Computed values

hexagonal Fe$_{2}$SSe (space group P-6m2, hexagonal), at 6 GPa by PBEsol → volume per atom 12.3 Å³/atom
monoclinic Mg$_{5}$Zn$_{3}$S$_{4}$Se$_{4}$ (space group Cm, monoclinic) by PBEsol → volume per atom 22.9 Å³/atom
orthorhombic Ti$_{2}$NBr (space group Pmm2, orthorhombic) by MACE-MPA-0 (machine-learned potential) → volume per atom 14.4 Å³/atom
orthorhombic Hg$_{7}$S$_{6}$Se (space group Imm2, orthorhombic) by PET-OMat-S (machine-learned potential) → volume per atom 27.5 Å³/atom
trigonal Sc$_{2}$BN$_{3}$ (space group P-3m1, trigonal) by LDA → volume per atom 9.0 Å³/atom
hexagonal BaLa$_{3}$Sb$_{3}$S (space group P-6m2, hexagonal), at 6 GPa by PBE → volume per atom 35.5 Å³/atom
BaPb2Sb2 (space group Cmc21) by PBEsol → volume per atom 34.8 Å³/atom
LuAlO3 (space group R3c) by MACE-MPA-0+D3(BJ) (machine-learned potential) (remark: doubtful) → volume per atom 9.8 Å³/atom
orthorhombic Ti$_{2}$SeS (space group Pmm2, orthorhombic), (010)-plane biaxial strain: +3.6% by LDA → volume per atom 15.8 Å³/atom
tetragonal HfTa$_{2}$Nb$_{2}$N$_{5}$ (space group I4mm, tetragonal), (001)-plane biaxial strain: -1.6% by PBEsol → volume per atom 10.4 Å³/atom
orthorhombic PdSn (space group Pnma, orthorhombic), (100)-plane biaxial strain: -1% by r²SCAN → volume per atom 19.4 Å³/atom [experiment: unstrained PdSn (Pnma): volume = 18.74 Å³/atom (diffraction)]
orthorhombic Fe$_{4}$Co (space group Fmmm, orthorhombic) by PET-OMat-S (machine-learned potential) → volume per atom 11.5 Å³/atom
HfTiO4 (space group Pnc2), -1.2% biaxial strain in the (001) plane by MACE-MPA-0 (machine-learned potential) → volume per atom 11.4 Å³/atom
YNbO4 (space group Cmmm) by PET-OMat-S (machine-learned potential) → volume per atom 13.7 Å³/atom [experiment: YNbO4 (C2/c): volume = 12.36 Å³/atom (diffraction)]
trigonal LiSbSeTe (space group P3m1, trigonal) by SevenNet-l3i5 (machine-learned potential) → volume per atom 26.2 Å³/atom
trigonal TiSnSi$_{2}$O$_{8}$ (space group P3, trigonal), at 4 GPa by r²SCAN → volume per atom 17.1 Å³/atom
rhombohedral Hg$_{4}$ZnSe$_{5}$ (space group R3m, rhombohedral), (0001)-plane biaxial strain: -1% by BLYP → volume per atom 29.7 Å³/atom
trigonal NbZrSnS$_{6}$ (space group P3m1, trigonal) by rev-vdW-DF2 → volume per atom 21.4 Å³/atom
monoclinic WHf$_{2}$SiO$_{8}$ (space group Pm, monoclinic), at 3 GPa by r²SCAN → volume per atom 10.8 Å³/atom
beta-CrPO4 (space group Cmcm), -1.5% biaxial strain in the (001) plane by PBEsol (remark: not the ground state) → volume per atom 10.1 Å³/atom [experiment: unstrained CrPO4 (Imma): volume = 11.74 Å³/atom (diffraction)]
cubic Mg$_{3}$P$_{2}$ (space group Pn-3m, cubic) by PBEsol → volume per atom 21.4 Å³/atom [experiment: volume = 20.75 Å³/atom (diffraction)]
HfZrCrN3 (space group P3m1), +0.75% uniaxial strain along [1-100] by PET-OMat-S (machine-learned potential) → volume per atom 10.8 Å³/atom
Mg2ZnO3 (space group P3m1), -2.4% biaxial strain in the (0001) plane by r²SCAN → volume per atom 11.5 Å³/atom
8H-ZnS, under uniaxial strain of +4.5% in the [0001] direction by PBE → volume per atom 20.7 Å³/atom [experiment: unstrained ZnS (8-layer polytype, P63mc): volume = 19.71 Å³/atom (diffraction)]